Crystal  Symmetry  Case  Functional  Remark  Result  expt.
TaSe2  P63/mmc  sheet, 5 layers  PBE+D3(BJ)  -  work function 5.40 eV  TaSe2 (P63/mmc): work function 5.5 eV (film, 4 layers, in-situ ultraviolet photoemission)
Cd4SeS3  Pm-3m  -  WC  doubtful  density of states within about 0.4 eV of the Fermi level 0.106 states/eV per atom  -
Ti3TaSi8  Amm2  -  DFT (PBE)  -  lattice constant a 7.190 Å; lattice constant b 3.546 Å; lattice constant c 13.65 Å  -
stannite-type CZTS  -  Sb_Sn, on 1 of 4 sublattice sites  DFT (PBE)  doubtful: it includes the strain energy of another functional's geometry  substitution energy 1.13 eV  -
(11-20) In3Ga2P3As2 surface  R3m  t_film = 6.1 Å  r2SCAN meta-GGA  -  ionization energy 5.36 eV  -
(11-20) In2AlP2As surface  P3m1  t_film = 4.1 Å  DFT-LDA  -  electron affinity 3.93 eV  -
IrCoCuAl3  P4mm  -  LAK  -  density of states within about 0.4 eV of the Fermi level 0.239 states/eV per atom; spin polarisation near the Fermi level -11.32 %; largest spin moment on one atom 0.959 μB  -
In2GaAlSb3As  Amm2  -  PBE+D3(BJ)  -  volume 30.6 Å³/atom  -